Computed values

At the r2SCAN level, Cs2Zn3Sn2 (space group R-3m) shows a ΔEf of -0.08 eV per atom.
According to r2SCAN, F6OSi2 (space group #148) has a net magnetic moment μ of 0.00 μB/atom.
At the r2SCAN level, NiSb4Sr3Zn2 (space group #2) shows a theoretical density of 5.48 g cm⁻³, a decomposition energy (negative if stable) of 50 meV per atom, a cohesive energy of 3.09 eV per atom and a N(EF) of 0.14 per eV per atom.
At the r²SCAN+rVV10 level, Cu2SeO6 (space group C2/m) shows a theoretical density of 4.55 g cm⁻³, a decomposition energy (negative if stable) of 92 meV per atom and a cohesive energy of 3.71 eV per atom.
At the r²SCAN+rVV10 level, Bi3S5 (space group C2/m) shows a theoretical density of 6.70 g cm⁻³, a decomposition energy (negative if stable) of 23 meV per atom and a cohesive energy of 3.28 eV per atom.
According to r2SCAN, CRuW2 (space group #187) has a theoretical density of 15.77 g cm⁻³, a decomposition energy (negative if stable) of 107 meV per atom, a cohesive energy of 7.46 eV per atom and a N(EF) of 0.46 per eV per atom.
According to DD-r²SCANH, alumina (Al2O3) (space group #83) has an Eg^dir − Eg (DD-r2SCANH) of 0.25 eV.
At the PBEsol+DMFT at 600 K with a fixed double counting level, Fe5Ti2W8 (space group #136) (double counting: fixed, bands: pbesol, kelvin: 600) shows a magnetic-ion contribution to the states at the poorer edge of the DMFT gap (0 if there is no gap or a wide band sets it) of 0.00 %.
At the r2SCAN level, K4CdSbAs (space group R3m) shows an average volume per atom of 41.7 A^3/atom.
At the r²SCAN+U+rVV10 level, Co2F2MgO10Si4 (space group #12) (remark: the magnetic order is undecided) shows a maximum local moment m_max of 2.63 Bohr magnetons, a magnetisation μ0M of 0.31 T and a FM stabilisation energy against the most favourable competing order of 0.0 meV per magnetic atom.
At the r2SCAN level, MoNi3O6 (space group #146) shows a bulk modulus of 176 GPa.
At the r2SCAN level, CZr9 (space group #12) shows a theoretical density of 6.45 g cm⁻³, a decomposition energy (negative if stable) of 28 meV per atom, a cohesive energy of 6.08 eV per atom and a N(EF) of 0.74 per eV per atom.
At the r2SCAN level, CaAu3BiF2 (space group P4mm) shows a theoretical bandgap of 0.00 eV.
According to r2SCAN, O6ReTi2 (space group #60) has a net magnetic moment μ of 0.00 μB/atom.
At the r2SCAN level, BiMn3O6 (010) (space group #2) shows a valence band maximum below the vacuum level of 4.63 eV.
At the the learned potential PET-MAD, at its own relaxed structure and not DFT's level, AgBaO3Zn (space group #9) shows a mean atomic volume of the MLFF-optimized structure of 16.22 A^3/atom, a formation energy ΔEf with structures relaxed and evaluated by a machine-learned interatomic potential of -1.393 eV per atom and a ML-potential decomposition energy (negative if stable, all structures relaxed with the same potential) of 253 meV per atom.
According to r2SCAN, Co13Fe2 (space group #2) has an average volume per atom of 10.9 A^3/atom.
According to r²SCAN+rVV10, Ag4PtSe3 (space group P21/c) has a ΔEf of -0.16 eV per atom.
At the PBEsol level, Ti5Cu8Zn3 (space group Pm-3m) shows a theoretical bandgap of 0.00 eV.
As measured, CoO2H (P63/mmc) has a volume of 7.77 Å³/atom (diffraction). According to r²SCAN+rVV10, cobalt oxyhydroxide (CoO2H) (space group #60) has an average volume per atom of 6.7 A^3/atom.
At the r2SCAN level, GeIr2O7 (space group #15) shows a maximum local moment m_max of 0.31 Bohr magnetons, a magnetisation μ0M of 0.00 T, a magnitude of the spin polarization at the Fermi level of 0.00 % and a FM stabilisation energy against the most favourable competing order of -17 meV per magnetic atom.
At the HSEsol level, BaAgInP2 (space group I-4m2) shows a theoretical bandgap of 0.57 eV.
At the r2SCAN level, TaReIr (space group I41/amd) shows a theoretical density of 20.01 g cm⁻³, a decomposition energy (negative if stable) of 182 meV per atom, a cohesive energy of 7.93 eV per atom and a N(EF) of 0.74 per eV per atom.
At the r2SCAN level, Al2MgO6Sn (space group #33) shows a theoretical density of 4.65 g cm⁻³ and a cohesive energy of 5.69 eV per atom.
At the r²SCAN+rVV10 level, S (space group P2/c) (no spin) shows a theoretical smallest direct gap of 1.90 eV.
At the r2SCAN level, CoFe2 (space group #139) shows a net magnetic moment μ of 2.48 μB/atom.
At the r2SCAN level, Bi5O7I (space group Ibca) shows a r2SCAN high-frequency relative permittivity of 5.41.
At the r2SCAN level, CaFN (space group #164) shows an average volume per atom of 15.3 A^3/atom.
According to HSE06, InSb4ScSr3 (space group #31) has a theoretical bandgap of 1.11 eV.
At the r2SCAN level, AgCo2Zr (space group #123) shows a theoretical density of 9.14 g cm⁻³, a decomposition energy (negative if stable) of 301 meV per atom, a cohesive energy of 4.39 eV per atom and a N(EF) of 0.35 per eV per atom.
According to r2SCAN, GeHf2Mn3 (space group #166) has a theoretical bandgap of 0.00 eV.
According to r2SCAN, Lu2O5Sr2 (space group #11) has a ΔEf of -3.43 eV per atom.